Calculated properties

Zr4NbC4 in I4/m by HSE06 -> calculated energy band gap 0.00 eV
Sc₅O₂ in P1̄, neutral vacant Sc site (site 3 of 3), 28-atom cell by PBEsol -> mean density of states in a window of roughly ±0.4 eV centred on E_F 1.062 states/eV per atom
ordered PbS₀.₄Se₀.₄Te₀.₂ in Cm, neutral S on the Se site (site 2 of 2), 30-atom cell, from the pure elements by HSE06 (remark: doubtful: it includes the strain energy of another functional's geometry) -> formation energy E_f 0.16 eV
arsenopyrite-type rhodium diphosphide(100) surface, 10.6 Å film by rSCAN (remark: doubtful: it includes the strain energy of another functional's geometry) -> E_surf 1.16 J/m2
GaAl₂B₂N₅(010) surface in Imm2, 7.1 Å film by HSE06 -> E_surf 2.98 J/m2
CoTeI, neutral I vacancy in a sheet, 36-atom cell, from the pure elements by r2SCAN -> formation energy E_f 1.75 eV
La2Pd3ZnGe4 in P-4m2, neutral Zn interstitial, 30-atom cell, from the pure elements by PBEsol -> formation energy E_f 2.03 eV
Ba5Ga in P4/mmm by HSE06 -> calculated energy band gap 0.00 eV
Pu2C3-type gadolinium sesquicarbide by HSE06 -> mean density of states in a window of roughly ±0.4 eV centred on E_F 0.287 states/eV per atom, degree of spin polarisation around E_F -28.17 %, largest atomic spin magnetic moment 7.018 Bohr magnetons
Pd₇Cu₃ in C2/m, neutral vacant Cu site (next to 2 Cu and 10 Pd), 30-atom cell, Pd-rich by BEEF-vdW (remark: doubtful: it includes the strain energy of another functional's geometry) -> formation energy E_f 1.01 eV
KRuO₃(101̄1) surface in R3̄m, 17.9 Å film by SevenNet-l3i5 (machine-learned potential) -> E_surf 0.23 J/m2
La₆As₂S in C2/m by PBEsol -> average volume per atom 28.8 Å³ per atom
güggenite (MgCu₂O₃) by PBEsol -> unit-cell edge length a 4.028 Å, unit-cell edge length b 9.346 Å, cell length c 3.183 Å, crystal density 5.526 g/cm^3, ⟨d_NN⟩ 1.936 Å, shortest interatomic distance 1.902 Å; vs expt.: a = 4, b = 9.35, c = 3.19 Å (diffraction, on the paper's own axes)
Nb₂WReSe₈ in Pmm2, neutral vacant Se site (site 3 of 4), 24-atom cell by r2SCAN+rVV10 -> largest atomic spin magnetic moment 0.527 Bohr magnetons
Zr₄RhCo in I422, neutral B interstitial, 24-atom cell, from the pure elements by r2SCAN+SOC (remark: doubtful: it includes the strain energy of another functional's geometry) -> formation energy E_f -0.22 eV
Ag₃Br₄Cl in Cm by PBEsol -> mean density of states in a window of roughly ±0.4 eV centred on E_F 0.444 states/eV per atom, ΔH_mix relative to Ag₃Cl₅ (C2/m) and Ag₃Br₅ (C2/m) 0.428 meV atom⁻¹
Ag2SnS2Se in Cmc21 by r2SCAN -> electron effective mass 0.09 mₑ
yttrium tetraboride (YB₄) in P4/mbm by PBEsol -> mean density of states in a window of roughly ±0.4 eV centred on E_F 0.111 states/eV per atom
WReSe₃S, 2D sheet by SCAN -> calculated energy band gap 0.00 eV
Hf2Nb3C2N3 in C2/m, (100) surface, 4.6 Å film by HSE06 -> workfunction 4.73 eV
In₃Ga₃S₂Te₄ in Cm, Pb substituting for Ga (site 2 of 3), 1 in 9 by rev-vdW-DF2 (remark: doubtful: it includes the strain energy of another functional's geometry) -> ΔE_sub 0.72 eV
1T-platinum diselenide in P3̄m1, Ru substituting for Pt, 1 in 9 by HSE06 (remark: doubtful: it includes the strain energy of another functional's geometry) -> ΔE_sub 0.77 eV
Rh₄Al(110) surface in I4/m, 8.4 Å film by PET-OMAD-S (machine-learned potential) -> E_surf 2.66 J/m2
Ti₂Cr₂C₃ in C2/m by PBEsol -> Debye characteristic temperature from elastic data 756.3 K
K3CrH6 in Fm-3m, (110) surface, 5.9 Å film by r2SCAN+rVV10 -> electron affinity χ 1.11 eV
ordered Mg₀.₅Zn₀.₅O in P2/m, Se substituting for O (next to 4 Mg and 2 Zn), 1 in 16 by HSE06 -> calculated widest DOS gap near the Fermi level E_F 2.644 eV, calculated HOMO-LUMO gap 2.644 eV; vs expt.: Mg0.5Zn0.5O (alloy, P63mc): band gap 4.5 eV (film)
PdCuSn4 in Fmmm, neutral B interstitial, 24-atom cell, from the pure elements by PET-MAD-S 1.6 (machine-learned potential) -> formation energy E_f 2.40 eV
RbMnSe₂(100) surface in I4̄m2, 3.9 Å film by vdW-DF-cx -> workfunction 4.33 eV
Sc₄AgAl₃ in Pmmm, neutral Al on the Sc site (next to 4 Ag and 4 Al), 32-atom cell by r2SCAN+SOC -> mean density of states in a window of roughly ±0.4 eV centred on E_F 0.609 states/eV per atom
ordered In₀.₆Ga₀.₄As₀.₆Sb₀.₄ in F222, Fe substituting for Ga, 1 in 6 by PBEsol (remark: doubtful: the moment doesn't fit the electron count, so bands are partly filled on this k-mesh) -> total magnetic moment per cell 3.375 Bohr magnetons, largest atomic spin magnetic moment 2.704 Bohr magnetons
Ba2CoNiGa4 in P-1 by PET-OMat-S (machine-learned potential) -> average volume per atom 22.5 Å³ per atom
MgLa₂Y in P4mm, Hf substituting for Y, 1 in 8 by TM -> mean density of states in a window of roughly ±0.4 eV centred on E_F 1.246 states/eV per atom